Simulation summary

Task: estimate the DFT-HSE06 result for AgHf₄Pd (Cmmm) (remark: without LO-TO splitting).
Answer: ω_max(Γ) 171 cm^-1

Q: What does DFT-PBEsol give for Ca₂GaSn (P4/mmm)?
A: The elastic stiffness constant C13 is 37.97 GPa, the elastic stiffness constant C33 is 46.81 GPa, the elastic stiffness constant C44 is 36.79 GPa, the polycrystalline Poisson's ratio ν (Hill average) is 0.300, the polycrystalline longitudinal elastic wave velocity vl is 3.884 km/s and the vt (polycrystal) is 2.075 km/s.

Q: What does DFT-HSE06 give for MgHgC4N4S4 (I-4) (on the lattice of CdHgC4N4S4)?
A: The calculated smallest direct gap is 3.724 eV.

Q: What does AM05 give for Al₃Ni₂Ru (P4/mmm)?
A: The mean atomic volume is 12.3 Å3/atom.

Q: What does DFT (LDA) give for AgSe₂Y (C2/m) (-0.5% biaxial strain in the (010) plane)?
A: The calculated band gap is 1.40 eV.

Task: estimate the DFT-r2SCAN result for BrF₂Na (P6₃/mmc) (-1.5% uniaxial strain along [0001], other dimensions held) (remark: without LO-TO splitting).
Answer: ω_max(Γ) 528 cm^-1

Q: What does r²SCAN+rVV10+SOC give for BaCu₂Mg (R3̄m)?
A: The electronic density of states near the Fermi level (within about 0.2 eV) is 0.553 states/eV per atom and the mean carrier speed at the Fermi energy is 5.391 10⁵ m/s.

Task: estimate the PET-OMat-S (machine-learned potential) result for AlIn₃S₄ (Pm3̄m).
Answer: lowest zone-center optical phonon frequency (negative if imaginary) -128.9 cm^-1

Task: estimate the BEEF-vdW result for MgZn3S2Se2 (R3m) (-0.5% uniaxial strain along [0001]).
Answer: mean atomic volume 22.9 Å3/atom

Q: What does GW (G₀W₀@r²SCAN) give for LaSeF (R-3m)?
A: The calculated smallest direct gap is 3.788 eV.
Experiment gives LaSeF (P4/nmm) a band gap of 2.3 eV (powder, diffuse reflectance).

Q: What does rVV10 give for BrCl₂Tl (Cm)?
A: The formation enthalpy is -0.80 eV atom⁻¹.

Q: What does MACE-MPA-0 (machine-learned potential) give for Bi₂GaInMg₄N₈ (Pm) (remark: without LO-TO splitting)?
A: The ω_max(Γ) is 552 cm^-1.

Q: What does PBEsol+DMFT give for MnPbSr₂Te₄ (P2/m) (on the lattice of Sr2CaPbTe4)?
A: The largest long-lived d-shell local moment in the paramagnetic state is 4.891 μ_B and the maximum equal-time d-shell moment is 4.902 μ_B.

Q: What does DFT-PBEsol give for Mg₃Zr₂ (R3̄m)?
A: The mean atomic volume is 22.6 Å3/atom.

Task: estimate the OFR2 result for Ta3Rh (Pm-3n).
Answer: electronic density of states near the Fermi level (within about 0.2 eV) 0.477 states/eV per atom

Task: estimate the AM05 result for CoIr₃W₂ (R3̄m) (on the lattice of Nb2CoIr3).
Answer: calculated band gap 0.00 eV

Task: estimate the vdW-DF result for F₆PbRb₂Zn (Fm3̄m) (at 2.5 GPa).
Answer: mean atomic volume 17.9 Å3/atom

Q: What does DFT-r2SCAN give for BrHIn (Immm) (remark: doubtful: it relaxed to a cell whose proportions differ from the given one's by over 8%)?
A: The lowest zone-center optical phonon frequency (negative if imaginary) is 22.90 cm^-1, the ε∞ (isotropic average) is 3.906 and the orientationally averaged refractive index in the long-wavelength limit is 1.976.

Task: estimate the MS-PBEl result for LiMoTiZr (F4̄3m).
Answer: formation enthalpy 0.12 eV atom⁻¹

Q: What does r²SCAN+rVV10 give for Se₂Te₄W₃ (P6̄m2)?
A: The calculated smallest direct gap is 0.462 eV.

Task: estimate the DFT-HSE06 result for PtCu3 (C2/m).
Answer: electronic density of states near the Fermi level (within about 0.2 eV) 0.248 states/eV per atom and mean carrier speed at the Fermi energy 9.341 10⁵ m/s

Q: What does HSE06+BSE give for Ba₂O₈SrV₂ (R3̄m)?
A: The binding energy of the first direct exciton is 1.989 eV, the lowest bright exciton energy is 3.765 eV and the n at 589 nm including e–h interaction is 1.985.

Q: What does DFT-r2SCAN give for Co₂GeLaP (I4mm)?
A: The calculated band gap is 0.00 eV.

Q: What does AM05+SOC give for B2 RhAl (Pm-3m) (-1% biaxial strain in the (111) plane)?
A: The electronic density of states near the Fermi level (within about 0.2 eV) is 0.285 states/eV per atom and the mean carrier speed at the Fermi energy is 5.495 10⁵ m/s.